nickel(II) hexachlorostannate(IV) (NiSnCl6) in R-3 by PBEsol+SOC -> maximum site-projected spin moment 1.401 Bohr magnetons, largest single-atom μ_orb (magnitude) 0.144 Bohr magnetons
CrMn2I6 in C2/m by vdW-DF -> maximum site-projected spin moment 4.488 Bohr magnetons
Cs2CrOBr5 in I4mm by HSE06 hybrid DFT -> maximum site-projected spin moment 1.751 Bohr magnetons
potassium chromate(V) (K3CrO4) in I-42m by DFT (PBEsol) -> maximum site-projected spin moment 0.865 Bohr magnetons
MnZrO3 in R3c by MS2 -> maximum site-projected spin moment 4.429 Bohr magnetons
caesium manganese bromide (CsMnBr3) in P63/mmc, +2% biaxial strain parallel to (0001) by vdW-DF-C09 (remark: not the ground state) -> maximum site-projected spin moment 4.458 Bohr magnetons; vs measured: unstrained CsMnBr3 (P63/mmc): ordered moment 3.3 μB (for Mn, neutron diffraction)
RbCo3O6 in C2/m, +2% biaxial strain parallel to (010) by HSE06 hybrid DFT (remark: doubtful: the run may have ended in a false, metastable or unconverged electronic or spin state) -> maximum site-projected spin moment 1.045 Bohr magnetons
Y4V3GaO12 in P-1, on the lattice of Y4Al3GaO12 by DFT (PBEsol) -> maximum site-projected spin moment 1.760 Bohr magnetons